InS (space group Pnnm) / a learned potential, harmonic, on a structure that the potential relaxed and DFT didn't / wavenumber of the lowest-lying q = 0 optical phonon computed with an ML potential (negative for an unstable mode) 44 cm-1 / ω$_{max}$(Γ) (MLIP, no LO-TO splitting) 349 cm-1 / lowest phonon frequency at cell-doubling wavevectors from a machine-learning potential (negative if imaginary) 30 cm-1 / imaginary soft-mode frequency from an ML potential (most negative value, 0 if none) 0 cm-1 / highest phonon frequency from a machine-learned interatomic potential 349 cm-1 / ⟨ω$_{ph}$⟩ (ML potential) 185 cm-1; vs expt.: highest zone-centre phonon = 317.6 cm⁻¹ (single crystal, 300 K, Raman scattering)
K$_2$AgAs (space group Cmcm, #63) / r2SCAN+rVV10 / volume 29 Å³/atom; vs expt.: K2AgAs (C2221): volume = 29.86 Å³/atom (diffraction)